Simulation summary

ordered Hg0.25Cd0.75S0.875Se0.125 (P3m1, trigonal), -1% (11-20) biaxial strain
functional: GGA-PBEsol
theoretical band gap: 0.22 eV

Al5PSb4 (I-4), at 3 GPa
functional: GGA-PBEsol
bulk modulus: 72 GPa

carbon dioxide-III, pressure: 6 GPa
functional: rVV10
remark: without LO-TO splitting
top optical phonon: 2320 cm-1
measured: CO2 (alpha-CO2 (cubic), Pa-3): highest zone-centre phonon 2344 cm⁻¹ (film, 65 K, infrared transmission spectroscopy)

Ba2Li6In (P-3m1, trigonal)
functional: PET-OMat-S (machine-learned potential)
shear modulus (Hill average): 5.28 GPa
Young's modulus (Hill average): 14.21 GPa
elastic constant C11: 26.81 GPa
elastic constant C12: 7.05 GPa
elastic constant C13: 11.20 GPa
elastic constant C33: 25.92 GPa